Simulation summary

We ran optB86b-vdW on CuCoSn4 (space group I422) and found that its density of states within about 0.2 eV of the Fermi level is 0.618 states/eV per atom.

When Ge2Ga2S5 (space group P-3m1) (-2.4% biaxial strain in the (0001) plane) is calculated with SCAN, the density of states within about 0.2 eV of the Fermi level is 0.125 states/eV per atom.

When Ta5Al (space group C2/m) is calculated with BEEF-vdW, the density of states within about 0.2 eV of the Fermi level is 0.810 states/eV per atom.

When TiAl3N4 (space group Pm-3m) (on the lattice of Al3InN4) is calculated with TASK, the density of states within about 0.2 eV of the Fermi level is 0.189 states/eV per atom, the spin polarisation near the Fermi level is 26.62 % and the largest spin moment on one atom is 0.508 μB.

We ran WC on L12 TiAl3 (+0.75% biaxial strain in the (001) plane) and found that its density of states within about 0.2 eV of the Fermi level is 0.595 states/eV per atom, its mean Fermi velocity is 5.182 10⁵ m/s, its energy relative to the unstrained cell is 1.202 meV/atom and its mean in-plane stress, positive in tension is 1.626 GPa.

We ran HISS on MnCo2B4 (space group Immm) and found that its density of states within about 0.2 eV of the Fermi level is 0.172 states/eV per atom, its spin polarisation near the Fermi level is 1.33 % and its largest spin moment on one atom is 3.156 μB.

We ran r2SCAN+D3(BJ) on NiS2 (space group P-3m1) and found that its density of states within about 0.2 eV of the Fermi level is 0.401 states/eV per atom, its mean Fermi velocity is 4.074 10⁵ m/s, its shear modulus (Hill average) is 33.39 GPa, its Young's modulus (Hill average) is 85.09 GPa, its elastic constant C11 is 218.1 GPa and its elastic constant C12 is 70.66 GPa.

We ran TM on hcp Fe (+3% uniaxial strain along [1-100]) and found that its density of states within about 0.2 eV of the Fermi level is 1.231 states/eV per atom, its mean Fermi velocity is 3.496 10⁵ m/s, its energy relative to the unstrained cell is 13.78 meV/atom and its uniaxial stress, positive in tension is 14.37 GPa.

We ran BEEF-vdW on Sc4CdCu2Zn (space group R-3m) (-1.5% biaxial strain in the (0001) plane) and found that its density of states within about 0.2 eV of the Fermi level is 0.953 states/eV per atom.

We ran OFR2 on Pb2ZnReO6 (space group I4/m) and found that its density of states within about 0.2 eV of the Fermi level is 0.347 states/eV per atom, its spin polarisation near the Fermi level is 71.02 % and its largest spin moment on one atom is 0.758 μB.

When CrAu5 (space group Cmmm) (-2.4% uniaxial strain along [010]) is calculated with TM, the density of states within about 0.2 eV of the Fermi level is 0.404 states/eV per atom, the spin polarisation near the Fermi level is 1.37 % and the largest spin moment on one atom is 3.691 μB.

When ScPtCuAl (space group F-43m) is calculated with r2SCAN+D3(BJ)-ATM, the density of states within about 0.2 eV of the Fermi level is 0.437 states/eV per atom and the mean Fermi velocity is 5.921 10⁵ m/s.

We ran r2SCAN on SnCd2S2Se (space group I4mm) (+0.75% biaxial strain in the (110) plane) and found that its density of states within about 0.2 eV of the Fermi level is 0.119 states/eV per atom, its energy relative to the unstrained cell is 0.848 meV/atom and its mean in-plane stress, positive in tension is 0.948 GPa.

We ran HSE06 on Sn6PdSe2 (space group P-62m) and found that its density of states within about 0.2 eV of the Fermi level is 0.360 states/eV per atom.

When LaLu2Ni4Zn2 (space group C2/m) is calculated with r2SCAN, the density of states within about 0.2 eV of the Fermi level is 0.606 states/eV per atom.

When Co2FeAl (space group Fm-3m) is calculated with WC, the density of states within about 0.2 eV of the Fermi level is 0.271 states/eV per atom, the mean Fermi velocity is 6.201 10⁵ m/s, the spin polarisation near the Fermi level is 58.74 %, the largest spin moment on one atom is 2.691 μB, the magnetocrystalline anisotropy (positive for an easy axis) is 0.000 meV/atom and the magnetocrystalline anisotropy per volume (positive for an easy axis) is 0.000 MJ/m³. In the lab, CoFe0.5Al0.5 (Pm-3m) shows an ordered moment of 2.68 μB (film, 10 nm, for Fe, 300 K, XMCD sum rules).

We ran TASK on La2Ru2CPb2 (space group C2/m) and found that its density of states within about 0.2 eV of the Fermi level is 0.433 states/eV per atom.

We ran PBEsol on EuAuTeF (space group P4/nmm) and found that its density of states within about 0.2 eV of the Fermi level is 1.816 states/eV per atom, its spin polarisation near the Fermi level is 98.95 %, its shear modulus (Hill average) is 13.60 GPa, its Young's modulus (Hill average) is 38.02 GPa, its elastic constant C11 is 96.55 GPa and its elastic constant C12 is 51.38 GPa.

When La2Pd4GaAl3 (space group P-4m2) (-3.6% uniaxial strain along [001], other dimensions held) is calculated with vdW-DF, the density of states within about 0.2 eV of the Fermi level is 0.593 states/eV per atom.

When Si5C3 (space group P-4m2) (at 3 GPa) is calculated with r2SCAN (remark: doubtful), the density of states within about 0.2 eV of the Fermi level is 0.224 states/eV per atom.

We ran LDA on Ga4As3N (space group Pm-3m) (remark: doubtful) and found that its density of states within about 0.2 eV of the Fermi level is 0.475 states/eV per atom.

We ran mBEEF on an isolated sheet of Nb2S3Te (-1.6% uniaxial strain along a shortest lattice vector) and found that its density of states within about 0.2 eV of the Fermi level is 0.754 states/eV per atom, its energy relative to the unstrained cell is 1.841 meV/atom and its uniaxial stress, positive in tension is -0.568 N/m.

When La4Pb2O (space group I4/mmm) (-2.4% uniaxial strain along [100]) is calculated with MGGAC, the density of states within about 0.2 eV of the Fermi level is 1.090 states/eV per atom.

We ran LDA on Mn3Pt (space group Pm-3n) (spins up-up-down) and found that its density of states within about 0.2 eV of the Fermi level is 1.399 states/eV per atom, its spin polarisation near the Fermi level is 9.61 % and its largest spin moment on one atom is 1.723 μB. As measured, Mn3Pt (Pm-3m) has an ordered moment of 3 μB (for Mn, 77 K, neutron powder diffraction).